DFT results

## Cu2HgSnS4 (I-42m)
r2SCAN results
lattice parameter a: 5.588 angstrom
unit-cell parameter c: 10.93 angstrom
mass density: 5.593 g/cm3
average distance from each atom to its closest neighbor: 2.357 angstrom
minimum first-shell distance around Cu: 2.307 angstrom
longest Cu–neighbour distance in the first coordination sphere: 2.307 angstrom
measured: a = 5.58 Å (tetragonal), density = 5.56 g/cm³ (tetragonal)

## LaYTa2O8 (P2, no. 3), under biaxial strain of +2.4% in the (001) plane, other dimensions fixed
PBEsol results
calculated minimum vertical band gap: 4.127 eV

## L12 Pt3Ag, under uniaxial strain of -1% in the [110] direction
optB88-vdW results
average volume per atom: 16.1 Å3/atom
measured: unstrained Pt3Ag (Pm-3m): volume = 14.83 Å³/atom (diffraction)

## K2HfH6 (P-62m, no. 189)
PET-OMat-S+D3(BJ) (machine-learned potential) results
formation energy per atom: -0.42 eV atom⁻¹

## Pb3CdSe2Te2 (R3m, no. 160)
r2SCAN results
lowest Γ-point phonon frequency excluding acoustic modes (imaginary reported as negative): 32.96 1/cm

## GaNbO4 (I-4, no. 82)
r2SCAN results
C33: 46.60 GPa
C44: 13.04 GPa
Poisson's ratio (Voigt–Reuss–Hill average): 0.248
vL (polycrystal): 4.068 km/s
polycrystalline transverse sound velocity: 2.356 km/s
Debye temperature (elastic): 266.5 K

## LiCu3TiSe4 (P-43m, no. 215)
HISS results
remark: without LO-TO splitting
highest Γ-point phonon frequency: 356 1/cm

## MoSSe (Pnma, no. 62)
r2SCAN results
average volume per atom: 17.7 Å3/atom